First-principles data

Hf2Sn2S3TeSe4 in Pm
functional: r2SCAN+D3(BJ)
average DOS within approximately ±0.4 eV of the Fermi level: 0.146 states/eV per atom
formation energy referenced to the Pm phases of Hf₂Sn₂S₃Se₅ and Hf₂Sn₂S₃Te₅: -3.548 meV atom⁻¹

L10 CoPd
functional: rSCAN
magnetic moment: 1.2 μ_B/atom
lab value: CoPd (alloy, Fm-3m): saturation moment per atom = 1.165 μB (magnetic induction)

LaRhSi₃ in I4mm, Sb replacing Si (5-fold site), 1 in 15
functional: DFT-LDA
remark: doubtful: it includes the strain energy of another functional's geometry
energy of substitution: 0.6 eV

W2TaMoSe8, sheet
functional: GGA-PBEsol
E_vac − EF: 5.4 eV

MoRu₂Ir₂Al₄ in P3m1, neutral Al-site vacancy (next to 1 Ir, 3 Mo and 6 Ru), 36-atom cell, from the pure elements
functional: GGA-PBEsol
E_f: -0.5 eV

Sr₂Ca₂Bi₂O(100) surface in Imm2, 4.8 Å film
functional: GGA-PBEsol
γ_surf: 0.6 J/m2

CdMnTe₂ in P-3m1
functional: MACE-MPA-0 (machine-learned potential)
remark: not the ground state
cell volume per atom: 27 Å³/atom

palladium monosilicide(001) surface in P2₁3, 7.2 Å film
functional: GGA-PBEsol
mean nearest-neighbor separation: 2.453 angstrom
distance between the top and bottom atomic planes of the slab: 5.530 angstrom
minimum interatomic distance: 2.399 angstrom

Si₆GeC₅ in P31m, neutral Si-site vacancy (site 1 of 3), 36-atom cell
functional: GGA-PBEsol
remark: doubtful
total spin moment ms of the cell: 0.463 μB
largest local spin magnetic moment μ_spin: 0.031 μB

ordered Ba₀.₂₅Sr₀.₂₅Ca₀.₅F₂ in P2/m
functional: GGA-PBEsol
average nearest-neighbor distance around Ba (CN = 8): 2.593 angstrom
average nearest-neighbor distance around Sr (CN = 8): 2.487 angstrom

WMoSe4 in P-6m2, Cl substituting for Se (next to 3 Mo), under -1.6% of biaxial strain in the (0001) plane, 1 in 16
functional: GGA-PBE
remark: doubtful: it includes the strain energy of another functional's geometry
energy of substitution: 0.7 eV

ordered Ta₀.₅Nb₀.₅C in P4/mmm
functional: r2SCAN+D3(BJ)
formation energy per atom: -0.7 eV atom⁻¹

Zr₆CN₅ in P2/m, O replacing N (site 3 of 3), 1 in 10
functional: r²SCAN
unit-cell parameter a: 5.656 angstrom
unit cell dimension b: 3.262 angstrom
unit-cell parameter c: 7.968 angstrom
mean distance between the dopant and its 6 nearest neighbours: 2.364 angstrom
atomic volume change ΔΩ/Ω0: 0.032 %

Sr₂In₂GaPb in P3m1
functional: GGA-PBE
remark: doubtful
unit-cell parameter c: 9.402 angstrom

Ga3NAs2 in P3m1, Se substituting for As (site 1 of 2), 1 in 8
functional: DFT-LDA
energy of substitution: -0.3 eV

VTaC₂, (11-20)-oriented film, about 9 Å thick ({110} on the underlying cubic axes)
functional: GGA-PBEsol
E_vac − EF: 4.2 eV

zinc-blende GaAs in F-43m
functional: PBE+D3
cell volume per atom: 24 Å³/atom
lab value: volume = 22.59 Å³/atom (diffraction)

titanium trisulfide in P2₁/m, two-dimensional crystal, 1 layer
functional: revPBE
remark: doubtful: it includes the strain energy of another functional's geometry
formation energy per atom: -0.9 eV atom⁻¹

CoCuAl in F-43m, Mn replacing Cu, 1 in 8
functional: MACE-MPA-0 (machine-learned potential)
energy of substitution: -0.4 eV

GeSi₃C₃Sn in P3m1, neutral Ge-on-Si antisite defect (site 3 of 3), 32-atom cell
functional: DFT-LDA
average DOS within approximately ±0.4 eV of the Fermi level: 0.131 states/eV per atom

TiSn₂SSe₅ in P3m1, Cl replacing Se (site 5 of 5), 1 in 20
functional: DFT-LDA
energy of substitution: -1.0 eV

WC-type niobium nitride(11-20) surface in P-6m2, 8.9 Å film
functional: GGA-PBE
E_vac − EF: 4.1 eV
lab value: NbN (phase not stated): work function = 3.92 eV

YCuAs₂(100) surface in P4/nmm, 3.9 Å film
functional: vdW-DF
E_vac − EF: 4.2 eV

LiFeSSe(11-20) surface in P3m1, 8.8 Å film
functional: DFT-LDA
remark: doubtful
average DOS within approximately ±0.2 eV of the Fermi level: 0.740 states/eV per atom